First-principles data

1. CoSe [P6₃/mmc], under an applied pressure of 2 GPa: r2SCAN meta-GGA volume 14 Å³ per atom [observed: CoSe (P63/mmc) at ambient pressure: volume = 15.12 Å³/atom (diffraction)]
2. ordered GeS₀.₇₅Se₀.₂₅ [Imm2]: PBE0@PBE calculated direct gap E_g,dir 1.761 eV
3. 4H-SiC [P63mc], started as P63mc: PET-MAD-S 1.6+D3(BJ) (machine-learned potential) energy relative to the R3m phase 2.45 meV per atom
4. TaNb2W4Al [P4/mmm], +1.2% biaxial strain in the (110) plane: r2SCAN meta-GGA cell length a 4.571 Å, unit cell dimension c 6.430 Å, density 13.96 g/cm3, average nearest-neighbor distance 2.783 Å, shortest Al nearest-neighbour distance 2.816 Å, largest Al–ligand distance in the first coordination shell 2.816 Å
5. Y₂O₂Te [I4/mmm], (001)-plane biaxial strain: +2%: HSE06@PBE calculated direct gap E_g,dir 2.984 eV
6. SrPbRu₂O₆ [I4̄2m], (110)-plane biaxial strain: +1%: r2SCAN+rVV10 net magnetization 0.4 μB per atom
7. anatase-type ZrO₂: rev-vdW-DF2 volume 15 Å³ per atom [observed: ZrO2 (P21/c): volume = 11.73 Å³/atom (298 K, diffraction)]
8. RuTaNbO6 [C2/m]: r2SCAN meta-GGA (remark: doubtful) electronic DOS in a window of about ±0.4 eV centered on the Fermi energy 0.343 states/eV per atom